Experimentally, CsErZnTe3 (Cmcm) has a volume of 35.01 Å³/atom (153 K, diffraction). According to r²SCAN+D3, orthorhombic CsErZnTe3 (Cmcm) has a mean atomic volume of 35.2 Å³ per atom. According to AM05, orthorhombic EuCdGeSe4 (Ama2) has an enthalpy of formation of -0.87 eV atom⁻¹. When ZrCoSb (F-43m) is measured, the bulk modulus is 135 GPa. At the revPBE+D3 level, half-Heusler ZrCoSb (F-43m) shows a bulk modulus K of 152 GPa. At the DFT-HSE06 level, tetragonal La5Si3 (I4/mcm) shows a local spin moment on La of 0.35 μ_B.